Task: estimate the r2SCAN result for 6R-CaGe2 (#166).
Answer: net magnetic moment μ 0.0 μ_B/atom

Q: What does r2SCAN give for cubic perovskite AlNdO3 (#221)?
A: The atomic volume is 10 Å³ per atom.
Experimentally, AlNdO3 (R-3c) has a volume of 10.69 Å³/atom (diffraction).

Task: estimate the r²SCAN+rVV10 result for monoclinic Y5LaCa2Te8 (#12).
Answer: middle principal plasma frequency normalised by the highest 0.91, α_sol (flat surface) 52 %, visible light transmittance of a film 200 nm thick 5 %, plasmonic figure of merit −ε′/ε″ at 555 nm 0.00, R at 555 nm 10 % and variation of reflectance R with polarisation at 555 nm 2 points

Q: What does r2SCAN give for wurtzite-derived BeSiN2?
A: The bulk elastic modulus is 236 GPa.

Q: What does Boltzmann equation in r²SCAN+U, with Mo's mass set to 45 give for rhombohedral MoBO3 (#167) (temperature: 300, mass of: Mo, mass: 45.0) (remark: without scattering by spins)?
A: The κl,avg (300 K, BTE, r2SCAN+U, mass of one element modified) is 43.51 W m⁻¹ K⁻¹, the κL along the highest-κL direction with one element's mass modified (BTE, r²SCAN+U, 300 K) is 44.46 W m⁻¹ K⁻¹, the lattice thermal conductivity along the least conductive direction at 300 K (BTE, r2SCAN+U, atomic mass of one element modified) is 41.60 W m⁻¹ K⁻¹, the ratio of highest to lowest directional lattice thermal conductivity at 300 K from the Boltzmann transport equation with r2SCAN+U and a modified atomic mass for one element is 1.07, the r2SCAN+U BTE mean phonon thermal conductivity κph at 300 K with no isotope disorder and the mass of one element substituted is 45.19 W m⁻¹ K⁻¹ and the κL along a at 300 K (r2SCAN+U BTE, one element's mass changed) is 44.46 W m⁻¹ K⁻¹.

Task: estimate the r2SCAN result for rhombohedral Ta2Hf2CN3 (#166).
Answer: bulk elastic modulus 297 GPa

Q: What does r2SCAN give for triclinic Sn3Mg4O10 (#2)?
A: The atomic volume is 11 Å³ per atom.

Task: estimate the r²SCAN+rVV10 result for orthorhombic Cd2MgRbCsTe4 (#19).
Answer: theoretical density 4.44 g cm⁻³, formation energy ΔEcp relative to the most competing phases 69 meV/atom and cohesive energy 2.69 eV/atom

Q: What does r2SCAN give for the (331) surface of Li2CdAl (F-43m)?
A: The surface energy is 0.9 J/m^2.

Task: estimate the linear response in r²SCAN result for Ti3Nb9AlSb3 (R3).
Answer: e-ph coupling parameter λ from the r²SCAN meta-GGA 1.23

Task: estimate the r2SCAN result for the (112) surface of Pd5Ag3Au4 (P-4m2).
Answer: WF 5.0 eV

Task: estimate the HSE06 result for wollastonite-1A (CaSiO3).
Answer: calculated minimum direct band gap 6.83 eV